DFT results

## Hf₇Si (space group I4/mmm, no. 139)
MACE-MPA-0 (machine-learned potential) results
average volume per atom: 20.8 Å³/atom

## MgRuPtIn (space group P4/mmm, no. 123)
SevenNet-0 (machine-learned potential) results
remark: doubtful: it relaxed to a cell whose proportions differ from the given one's by over 8%
formation energy: -0.35 eV per atom

## CsRbHgTe (space group P4/nmm, no. 129)
r2SCAN results
configurational energy (F4̄3m ordering taken as zero): -11.08 meV per atom

## FeBiTe (space group P2₁/c, no. 14), in the unit cell of FeSbTe
HSEsol results
calculated bandgap energy: 0.71 eV

## Ru2Co2Ag (space group I4mm)
PET-OMat-S (machine-learned potential) results
remark: without LO-TO splitting
highest phonon wavenumber at q = 0 (without LO–TO splitting): 248 cm^-1

## CaCoNi₂Ga₄ (space group R3̄m, no. 166)
PBEsol results
formation energy: -0.42 eV per atom

## CoNi₄ (space group R3̄m, no. 166), -1.2% uniaxial deformation along [0001]
PBEsol results
near-Fermi-level density of states (DOS, window half-width ≈ 0.2 eV): 1.349 states/eV per atom
degree of spin polarisation around EF: -75.65 %
highest spin magnetic moment among all atomic sites: 1.652 μB
strain energy: 1.943 meV per atom
applied uniaxial stress (σ > 0 for tension): -4.775 GPa

## Na₂MnF₆ (space group C2/m, no. 12), in the unit cell of Ag₂MnF₆
HSE06 results
calculated bandgap energy: 5.29 eV

## Sc₈Fe₃RuPd₄ (space group I4/mmm, no. 139), -0.5% uniaxial deformation along [001]
r2SCAN results
average volume per atom: 16.5 Å³/atom

## Zr3Co3Zn2Hg (space group Amm2), -3% biaxial strain in the (001) plane
HISS results
near-Fermi-level density of states (DOS, window half-width ≈ 0.4 eV): 0.331 states/eV per atom
degree of spin polarisation around EF: 14.55 %
highest spin magnetic moment among all atomic sites: 1.813 μB

## Rb2CaMn2Te4 (space group C2/m), on the lattice of Cs2CaMn2Te4
PBEsol results
highest spin magnetic moment among all atomic sites: 3.962 μB

## In6Se5S (space group P3m1)
r²SCAN+D3(BJ) results
electron band mass: 0.13 m_0

## ScSbSeTe₂, free-standing 2D crystal
PBEsol results
remark: doubtful
valence band maximum below the vacuum level: 5.68 eV

## Co₂SSe₂ (space group R3̄m, no. 166), in the unit cell of Mn₂SSe₂
r²SCAN+rVV10 results
near-Fermi-level density of states (DOS, window half-width ≈ 0.2 eV): 0.264 states/eV per atom

## CoFeBi₂O₈ (space group Cmmm, no. 65)
TM results
calculated bandgap energy: 0.00 eV

## Na₂Ta₂Se₃S (space group P3m1, no. 156)
PBEsol results
B0: 74 GPa

## Li₂HgSnS₂Se₂ (space group Fmm2, no. 42)
LDA results
formation energy: -0.75 eV per atom

## Sr₂SH₂ (space group I4/mmm, no. 139)
PBEsol results
static k value: 12.7

## CdSiP₂ (space group I4̄2d, no. 122), ε_biax = -1.5% in the (001) plane
LDA results
electron band mass: 0.33 m_0

## Zr₅Tl (space group P6̄2m, no. 189)
AM05 results
remark: doubtful: it includes the strain energy of another functional's geometry
formation energy: -0.03 eV per atom

## HgAt2 (space group I-42d)
HSE06 results
average volume per atom: 48.3 Å³/atom

## Ba2CaTaO6 (space group C2/m), -0.5% biaxial strain in the (001) plane
MACE-MPA-0 (machine-learned potential) results
strain energy: 0.391 meV per atom
mean in-plane stress σ∥ (positive = tensile): -0.793 GPa

## CdHg₅S₂Te₄ (space group P3m1, no. 156)
PBEsol results
GH: 13.88 GPa
polycrystalline Young's modulus (Hill): 37.76 GPa
elastic stiffness constant C11: 67.74 GPa
elastic stiffness constant C12: 34.77 GPa
elastic stiffness constant C13: 31.16 GPa
elastic stiffness constant C33: 75.69 GPa

## Ta₄Nb₃ (space group I4/mmm, no. 139)
r2SCAN results
near-Fermi-level density of states (DOS, window half-width ≈ 0.2 eV): 1.393 states/eV per atom

## C₄H₁₂Si (space group Pnma, no. 62), at 4 GPa
LDA results
electron band mass: 0.61 m_0

## CO₂ (space group Cmce, no. 64), at 1 GPa
LDA results
average volume per atom: 11.0 Å³/atom
lab value: CO2 (Pa-3) at ambient pressure: volume = 14.82 Å³/atom (150 K, diffraction)

## MgVO₃ (space group Cmcm, no. 63), ε_biax = -2% in the (010) plane
DSH results
calculated bandgap energy: 6.96 eV

## Ga₂Al₃BAs₆ (space group Cm, no. 8)
PBEsol results
electron band mass: 0.20 m_0

## Rb2TeBr2Cl2I2 (space group C2/m), -3% uniaxial strain along [010]
r2SCAN results
remark: doubtful
electron band mass: 0.51 m_0

## Ni₄AgSe₈ (space group F4̄3m, no. 216), +2.4% uniaxial deformation along [111]
r²SCAN+rVV10 results
near-Fermi-level density of states (DOS, window half-width ≈ 0.4 eV): 0.546 states/eV per atom
strain energy: 2.241 meV per atom
applied uniaxial stress (σ > 0 for tension): 1.579 GPa

## HfAlPd₆ (space group P4/mmm, no. 123)
PBEsol results
average volume per atom: 14.9 Å³/atom

## Ta₄TiPt₃ (space group Cmmm, no. 65)
LDA results
near-Fermi-level density of states (DOS, window half-width ≈ 0.2 eV): 0.782 states/eV per atom